First-principles data

BaPt<sub>5</sub>Si(100) (space group P4/mmm, No. 123) was studied in GGA-PBEsol, where its workfunction equals 3.5 eV.
Within r2SCAN meta-GGA, TiRuRhAl(110) (space group F-43m, No. 216) is found to have a workfunction of 4.5 eV.
WOI<sub>4</sub>(530) (space group I4/m, No. 87) was studied in r2SCAN meta-GGA, where its workfunction equals 5.7 eV.
Lu<sub>2</sub>ZrN<sub>3</sub>(001) (space group I4/mmm, No. 139) was studied in r2SCAN meta-GGA, where its workfunction equals 1.6 eV.
Within r2SCAN meta-GGA, the (02-21) surface of Ca2MgPd3 (space group R-3m) is found to have a workfunction of 3.1 eV.
The (0001) surface of TaSe2 (space group R-3m) was studied in r2SCAN+rVV10, where its workfunction equals 4.8 eV. Experimentally, TaSe2 (P63/mmc) has a work function of 5.5 eV (film, 4 layers, in-situ ultraviolet photoemission).
Cs<sub>2</sub>In<sub>2</sub>Sb<sub>2</sub>I(103) (space group I4/mmm, No. 139) was studied in r2SCAN+rVV10, where its workfunction equals 3.7 eV.
ReTcB<sub>4</sub>(101) (space group Pmmn, No. 59) was studied in r2SCAN meta-GGA, where its workfunction equals 4.6 eV.
Within r2SCAN meta-GGA, AcInBiSb(11-2) (space group P2<sub>1</sub>/m, No. 11) is found to have a workfunction of 3.7 eV.
Within r2SCAN meta-GGA, the (130) surface of TaV2P (space group Cmcm) is found to have a workfunction of 4.4 eV.
The (001) surface of Li2SrO (space group P4/nmm) was studied in r2SCAN meta-GGA, where its workfunction equals 2.7 eV.
LiNi<sub>2</sub>Al(210) (space group Fm-3m, No. 225) was studied in r2SCAN meta-GGA, where its workfunction equals 3.9 eV.
Within r2SCAN meta-GGA, TiAl<sub>5</sub>(010) (space group Cmmm, No. 65) is found to have a workfunction of 4.4 eV.
ZnGaAl<sub>2</sub>(0001) (space group R-3m, No. 166) was studied in r2SCAN+rVV10, where its workfunction equals 4.2 eV.
Within r2SCAN meta-GGA, LiNiPdSb(113) (space group P4/nmm, No. 129) (non-spin-polarized) is found to have a workfunction of 4.1 eV.
Within r2SCAN meta-GGA, NaTa<sub>2</sub>CN<sub>2</sub>(0001) (space group P-3m1, No. 164) is found to have a workfunction of 2.4 eV.
Within r2SCAN meta-GGA, NiCuAl<sub>4</sub>(211) (space group P4/mmm, No. 123) (non-spin-polarized) is found to have a workfunction of 4.0 eV.
Within r2SCAN meta-GGA, the (111) surface of RuAlB (space group Cmcm) is found to have a workfunction of 4.5 eV.
Within r2SCAN meta-GGA, the (114) surface of ZrCr2 (space group I41/amd) is found to have a workfunction of 3.6 eV.
Within r2SCAN meta-GGA, SrMg<sub>2</sub>Pd<sub>2</sub>(103) (space group I4/mmm, No. 139) is found to have a workfunction of 3.4 eV.
the (10-14) CaNbN2 surface (space group R-3m) was studied in r2SCAN meta-GGA, where its workfunction equals 2.1 eV.
Within r2SCAN+rVV10, Ta<sub>3</sub>SeS<sub>8</sub>(101) (space group P2<sub>1</sub>/m, No. 11) is found to have a workfunction of 5.1 eV.
HfAl<sub>2</sub>Si(110) (space group I4/mmm, No. 139) was studied in r2SCAN meta-GGA, where its workfunction equals 4.0 eV.
CaPt<sub>2</sub>Al<sub>2</sub>(103) (space group I4/mmm, No. 139) was studied in r2SCAN meta-GGA, where its workfunction equals 3.9 eV.
CaNiAl<sub>4</sub>Ge<sub>2</sub>(0001) (space group R-3m, No. 166) (non-spin-polarized) was studied in r2SCAN meta-GGA, where its workfunction equals 2.2 eV.
Within r2SCAN meta-GGA, the (331) surface of Fe2MnSi (space group Fm-3m) is found to have a workfunction of 4.2 eV.
Within r2SCAN meta-GGA, the (101) surface of Ru2B (space group P42/mnm) is found to have a workfunction of 5.3 eV.
AlB2-type zirconium diboride(11-22) was studied in r2SCAN meta-GGA, where its workfunction equals 3.7 eV. Measurements on ZrB2 (P6/mmm) find a work function of 3.74 eV (298 K).
TiTaCN(110) (space group P4/mmm, No. 123) was studied in r2SCAN meta-GGA, where its workfunction equals 3.4 eV.
WMo<sub>2</sub>Tc(211) (space group Fm-3m, No. 225) was studied in r2SCAN meta-GGA, where its workfunction equals 4.2 eV.
Within r2SCAN meta-GGA, CoNi<sub>2</sub>Si<sub>6</sub>(10-12) (space group P-3m1, No. 164) (non-spin-polarized) is found to have a workfunction of 4.9 eV.
Sc<sub>5</sub>As<sub>4</sub>S(105) (space group Immm, No. 71) was studied in r2SCAN meta-GGA, where its workfunction equals 3.8 eV.